## Li4Cr3NiO8 in R-3m
PET-OMat-S (machine-learned potential) results
remark: not the ground state
stiffness matrix element C44: 33.38 GPa
Poisson's ratio (Hill): 0.296
longitudinal sound velocity vl (polycrystalline): 6.840 km s⁻¹
polycrystalline transverse sound velocity: 3.682 km s⁻¹
elastic-constant Debye temperature TD: 587.3 K

## fcc Al
WC results
stiffness matrix element C44: 34.92 GPa
Poisson's ratio (Hill): 0.333
longitudinal sound velocity vl (polycrystalline): 6.721 km s⁻¹
polycrystalline transverse sound velocity: 3.366 km s⁻¹
elastic-constant Debye temperature TD: 442.8 K
experimental value: C44 = 28 GPa (fcc, single crystal, 300 K, literature measurements), Poisson's ratio = 0.345 (fcc), longitudinal speed of sound = 6.42 km/s (polycrystal, 295 K), transverse speed of sound = 3.13 km/s (fcc, resonant ultrasound spectroscopy), Debye temperature = 375 K

## HfNiGe in F-43m
DFT (r2SCAN) results
stiffness matrix element C44: 96.28 GPa

## TaF5 in I4/m
PET-OMat-S+D3(BJ) (machine-learned potential) results
stiffness matrix element C44: 13.26 GPa
Poisson's ratio (Hill): 0.198

## HfTaC in P3m1
SevenNet-l3i5 (machine-learned potential) results
remark: doubtful: the cell is unstable against strain in DFT
stiffness matrix element C44: 65.55 GPa
Poisson's ratio (Hill): 0.324
longitudinal sound velocity vl (polycrystalline): 4.732 km s⁻¹
polycrystalline transverse sound velocity: 2.416 km s⁻¹
elastic-constant Debye temperature TD: 325.6 K

## Sr2FeVO6 in P4/mmm
PET-OMat-S (machine-learned potential) results
stiffness matrix element C44: 93.99 GPa
Poisson's ratio (Hill): 0.239
longitudinal sound velocity vl (polycrystalline): 7.037 km s⁻¹
polycrystalline transverse sound velocity: 4.121 km s⁻¹
elastic-constant Debye temperature TD: 593.4 K

## Cs2TiWBr6 in P-3m1
PET-MAD-S 1.6 (machine-learned potential) results
stiffness matrix element C44: 17.68 GPa
Poisson's ratio (Hill): 0.256
longitudinal sound velocity vl (polycrystalline): 2.609 km s⁻¹
polycrystalline transverse sound velocity: 1.494 km s⁻¹
elastic-constant Debye temperature TD: 158.2 K

## Ni2AsBr in P-4m2
DFT-PBEsol results
remark: doubtful
stiffness matrix element C44: 5.49 GPa
Poisson's ratio (Hill): 0.430
longitudinal sound velocity vl (polycrystalline): 3.929 km s⁻¹
polycrystalline transverse sound velocity: 1.376 km s⁻¹
elastic-constant Debye temperature TD: 178.3 K

## HfGeO4 in I-4m2
PET-OMat-S (machine-learned potential) results
stiffness matrix element C44: 46.65 GPa
Poisson's ratio (Hill): 0.350
longitudinal sound velocity vl (polycrystalline): 6.023 km s⁻¹
polycrystalline transverse sound velocity: 2.890 km s⁻¹
elastic-constant Debye temperature TD: 415.7 K

## In4Ga3As7 in R3m
PET-OMat-S (machine-learned potential) results
stiffness matrix element C44: 24.85 GPa
Poisson's ratio (Hill): 0.269
Vickers hardness predicted by an empirical model: 4.234 GPa
longitudinal sound velocity vl (polycrystalline): 4.130 km s⁻¹
polycrystalline transverse sound velocity: 2.321 km s⁻¹
elastic-constant Debye temperature TD: 255.7 K

## 2H-Ag
GFN1-xTB (tight binding) results
stiffness matrix element C44: 23.49 GPa

## wurtzite AlN in P63mc
PET-MAD-S 1.6 (machine-learned potential) results
stiffness matrix element C44: 117.2 GPa
Poisson's ratio (Hill): 0.230
Vickers hardness predicted by an empirical model: 19.16 GPa
longitudinal sound velocity vl (polycrystalline): 10.52 km s⁻¹
polycrystalline transverse sound velocity: 6.229 km s⁻¹
elastic-constant Debye temperature TD: 941.0 K
experimental value: C44 = 118 GPa, Poisson's ratio = 0.26, Vickers hardness = 1180 kgf/mm², or 11.57 GPa (ceramic, 298 K, conventionally sintered bulk, micro Vickers indentation), longitudinal speed of sound = 10.7 km/s (ceramic, density 3.23 g/cm3), transverse speed of sound = 6360 m/s, or 6.36 km/s, Debye temperature = 950 K (wurtzite, 0 K, calorimetric)